DFT results

When Y₃Sc₃Al₂N₈ [R3m, No. 160] (+1.5% axial strain in the [11̄00] direction) is calculated with r²SCAN, the cell volume per atom is 11.9 Å3/atom.
We ran HSE06+D3(BJ) on C₆H₃F₃ [C2/c, No. 15] (at 3 gigapascals) and found that its lowest optical-branch frequency at the BZ center (negative for an imaginary mode) is 46.50 cm^-1.
When Na₂Li₂HfS₂O₂ [C2/m, No. 12] is calculated with r²SCAN, the computed bandgap energy is 2.25 eV.
When Fe5Ga [P4/mmm] (on the lattice of Fe5Si) is calculated with PBEsol (remark: doubtful: it relaxed to a cell whose proportions differ from the given one's by over 8%), the density of states N(E) averaged over approximately EF ± 0.2 eV is 1.177 states/eV per atom, the electron spin polarization in an energy window around EF is 16.48 %, the GH is 100.8 GPa, the modulus of elasticity (Hill average) is 262.2 GPa, the elastic modulus C11 is 282.6 GPa and the elastic modulus C12 is 159.0 GPa.
We ran OFR2 on WPt₇ [I4/mmm, No. 139] and found that its density of states N(E) averaged over approximately EF ± 0.2 eV is 1.043 states/eV per atom.
In experiments on HgSe (F-43m) at ambient pressure, the volume is 28.15 Å³/atom (diffraction). We ran optB88-vdW on rock-salt HgSe [Fm-3m] (at 4.5 GPa) and found that its cell volume per atom is 22.8 Å3/atom.
We ran HSE06 on L12 ZrIr₃ and found that its computed bandgap energy is 0.00 eV.
We ran HSE06 on Sr₂RuBiO₆ [Fm3̄m, No. 225] and found that its cell volume per atom is 14.6 Å3/atom.
When CsCrTe2 [R3m] (at 2 GPa) is calculated with PBEsol, the a is 4.055 Å, the c lattice constant is 24.94 Å, the calculated density is 6.174 g/cm³, the avg. NN distance rNN is 2.941 Å, the min. Te–1NN distance is 2.717 Å and the longest Te–X distance (X = first-shell neighbor) is 2.726 Å.
When a free-standing 2D crystal of Nb₂S₃Te (uniaxial strain of -0.8% parallel to the shortest primitive vector) is calculated with r²SCAN, the density of states N(E) averaged over approximately EF ± 0.2 eV is 0.778 states/eV per atom, the strain energy per atom is 0.727 meV per atom and the in-plane uniaxial stress (+ tensile, − compressive) is -0.537 N/m.
When Ta₂WVTe₈ [P3m1, No. 156] ((0001) in-plane biaxial strain of -0.8%) is calculated with r2SCAN+rVV10, the electron spin polarization in an energy window around EF is 7.04 %, the maximum spin magnetic moment on a single atom is 1.248 μ_B and the ⟨σ∥⟩ (tension positive) is -1.170 GPa.
We ran HSE06 on Cd₂SiO₄ [Pbam, No. 55] and found that its computed bandgap energy is 2.62 eV.